Calculated properties

ordered In1.5Al0.5O3 in Cmc2_1, no. 36 was studied in DFT (PBEsol) (remark: doubtful), where its static permittivity equals 15.2.
RbK2Cu3P2 in R-3m was studied in DFT (PBEsol) (remark: doubtful), where its static permittivity equals 11.8.
Within DFT (PBEsol), ZnTiN2 in I-42d, no. 122 is found to have a static permittivity of 15.2.
Within DFT (PBEsol), ThRhAs in F-43m (remark: doubtful) is found to have a static permittivity of 27.7.
Cs2PdF6 in Fm-3m, no. 225 was studied in DFT (PBEsol), where its static permittivity equals 5.5.
LaTlTe2 in R-3m, no. 166 was studied in DFT (PBEsol), where its static permittivity equals 20.4.
Within DFT (PBEsol), Cs2ScCl5 in P4/mmm, no. 123 is found to have a static permittivity of 7.4.
Within DFT (PBEsol), Sr2Ta2O7 in C2/m is found to have a static permittivity of 9.4.
Within DFT (PBEsol), RbLiGeF6 in P312, no. 149 is found to have a static permittivity of 5.0.
Within DFT (PBEsol), CuAu-ordered InGaP2 in P-4m2 (+2.4% biaxial strain in the (001) plane) (remark: doubtful) is found to have a static permittivity of 14.7.
NaBeAs in P6_3/mmc, no. 194 (+2% biaxial strain in the (10-10) plane, other dimensions held) was studied in DFT (PBEsol) (remark: doubtful), where its static permittivity equals 12.9.
Within DFT (PBEsol), Sr2Nb2O7 in C2/m is found to have a static permittivity of 11.7. Measurements on Sr2Nb2O7 (Cmc21) find a static permittivity of 48 (at 10 kHz).
Within DFT (PBEsol), LuF3 in Pm-3m, no. 221 is found to have a static permittivity of 6.4. As measured, LuF3 (Pnma) has a static permittivity of 9.629 (along b, 295 K, polarized infrared reflectance).
MgS2 in Pa-3, no. 205 was studied in DFT (PBEsol), where its static permittivity equals 9.2.
Na5NpO6 in C2/m, no. 12 (+1.5% biaxial strain in the (100) plane) was studied in r2SCAN meta-GGA, where its static permittivity equals 12.8.
Within r²SCAN+D3(BJ), C6H12N4O8Ge in P-1, no. 2 is found to have a static permittivity of 3.3.
Li3NbO4 in I-42m was studied in DFT (PBEsol), where its static permittivity equals 6.6. As measured, Li3NbO4 (I-43m) has a static permittivity of 15.8 (ceramic, at microwave frequency, sintered at 930 C for 2 h).
Within DFT (PBEsol), NaTlZn2P2 in P-3m1, no. 164 (remark: doubtful) is found to have a static permittivity of 23.7.
Within DFT (PBEsol), Ba3SrGe2O6 in P-3m1 is found to have a static permittivity of 34.0.
Within DFT (PBEsol), alpha-Y2Si2O7 (+1% uniaxial strain along [001]) is found to have a static permittivity of 13.9.
MgSc2S4 in Fd-3m was studied in DFT (PBEsol), where its static permittivity equals 15.7.
Within DFT (PBEsol), KVCl6 in F-43m, no. 216 (remark: doubtful) is found to have a static permittivity of 10.2.
Within r²SCAN+D3(BJ), NaC9H7O7 in P-1 (-1.5% uniaxial strain along [001]) is found to have a static permittivity of 4.4.
Within DFT (PBEsol), SrSnHf2O6 in R3, no. 146 is found to have a static permittivity of 16.8.